First-principles data

Calculations on tetragonal ZnPt<sub>3</sub>Sc<sub>4</sub> [No. 123] with SG4 yield a mean atomic volume of 17 Å3/atom. With r²SCAN, we obtain for tetragonal CuPt<sub>6</sub>Sb [No. 123] (P4/mmm order with 33% unlike pairs) an electronic density of states near the Fermi level (within about 0.4 eV) of 0.724 states/eV per atom and an E − E(Fm-3m ordering) of -3.267 meV per atom. With r²SCAN, we obtain for RbCr5S8 [C2/m] a largest single-site spin moment (m<sub>max</sub>) of 3.080 μ_B. With GGA-PBEsol, we obtain for tetragonal Ga<sub>2</sub>Ir<sub>3</sub>Nb [No. 123] (at 5 GPa) (remark: doubtful) a shear modulus (VRH average) of 123.4 GPa, an aggregate Young's modulus Y (VRH) of 323.7 GPa, a stiffness matrix element C11 of 473.6 GPa, a stiffness matrix element C12 of 165.6 GPa, a ν (Hill average) of 0.312 and a v<sub>L</sub> (polycrystal) of 5.323 km s⁻¹. Calculations on rhombohedral InCuGe<sub>2</sub>O<sub>6</sub> [No. 146] with LDA yield an electronic density of states near the Fermi level (within about 0.2 eV) of 0.435 states/eV per atom. Calculations on orthorhombic Ag<sub>2</sub>S [No. 63] with PET-OMAD-S (machine-learned potential) yield a mean atomic volume of 19 Å3/atom. In the lab, Ag2S (P21/c) shows a volume of 18.95 Å³/atom (diffraction). Calculations on beta-MoB (+1% biaxial strain in the (100) plane) with PET-MAD-S 1.6 (machine-learned potential) yield a total energy per atom referenced to zero strain of 2.934 meV per atom and an average in-plane stress (σ<sub>xx</sub> + σ<sub>yy</sub>)/2 (tensile > 0) of 4.628 GPa. Calculations on rhombohedral Pt<sub>2</sub>VS<sub>6</sub> [No. 148] (spins alternating (10-10) planes) with LDA (remark: doubtful: it includes the strain energy of another functional's geometry) yield an energy relative to the ferromagnetically initialized configuration of 76.96 meV per V atom. With r²SCAN, we obtain for cubic Ag<sub>3</sub>AsO<sub>4</sub> [No. 218] (-3% biaxial strain in the (001) plane, other dimensions held) an electronic density of states near the Fermi level (within about 0.4 eV) of 0.249 states/eV per atom, a total energy per atom referenced to zero strain of 18.04 meV per atom and an average in-plane stress (σ<sub>xx</sub> + σ<sub>yy</sub>)/2 (tensile > 0) of -6.795 GPa. With GGA-PBEsol, we obtain for rhombohedral In<sub>2</sub>YKCl<sub>6</sub> [No. 146] (R3 order with 60% unlike pairs) (remark: doubtful: a label or description may not fit the structure that was computed) a total energy minus that of the R3 configuration in which 100% of pairs are unlike of 4.287 meV per atom. With GGA-PBEsol, we obtain for UCuAs2 [P4/nmm] (+1.5% biaxial strain in the (001) plane, other dimensions held) an average nearest-neighbor distance ⟨d<sub>NN</sub>⟩ of 2.696 Å, a shortest As–neighbor distance in the first coordination shell of 2.519 Å and a maximum first-shell As–neighbour separation r<sub>max</sub> of 2.964 Å. Calculations on Mn3Ge [P63/mmc] (+0.8% uniaxial strain along [1-100]) with r²SCAN yield an electronic density of states near the Fermi level (within about 0.2 eV) of 0.785 states/eV per atom, an electron spin polarization in an energy window around E<sub>F</sub> of -21.78 % and a largest single-site spin moment (m<sub>max</sub>) of 2.067 μ_B. In the lab, unstrained Mn3Ge (hexagonal, P63/mmc) shows an ordered moment of 2 μB (for Mn, neutron diffraction). Calculations on BaRhSi [P213] (-3% biaxial strain in the (110) plane) with GGA-PBEsol yield an electronic density of states near the Fermi level (within about 0.4 eV) of 0.668 states/eV per atom, a total energy per atom referenced to zero strain of 9.550 meV per atom and an average in-plane stress (σ<sub>xx</sub> + σ<sub>yy</sub>)/2 (tensile > 0) of -1.890 GPa. With r²SCAN, we obtain for monoclinic Mn<sub>3</sub>BaO<sub>6</sub> [No. 12] a net magnetic moment μ of 1.1 μB per atom. With r²SCAN, we obtain for rhombohedral Ag<sub>5</sub>Ti<sub>2</sub> [No. 166] (at 3 GPa) a lattice parameter a of 2.897 Å, a lattice parameter c of 48.74 Å, a crystal density of 8.930 g/cc, an average nearest-neighbor distance ⟨d<sub>NN</sub>⟩ of 2.838 Å, a shortest Ti–neighbor distance in the first coordination shell of 2.744 Å and a maximum first-shell Ti–neighbour separation r<sub>max</sub> of 2.897 Å. With r²SCAN, we obtain for trigonal In<sub>3</sub>NP<sub>2</sub> [No. 156] (-0.8% biaxial strain in the (0001) plane) a total energy per atom referenced to zero strain of 1.541 meV per atom and an average in-plane stress (σ<sub>xx</sub> + σ<sub>yy</sub>)/2 (tensile > 0) of -1.272 GPa.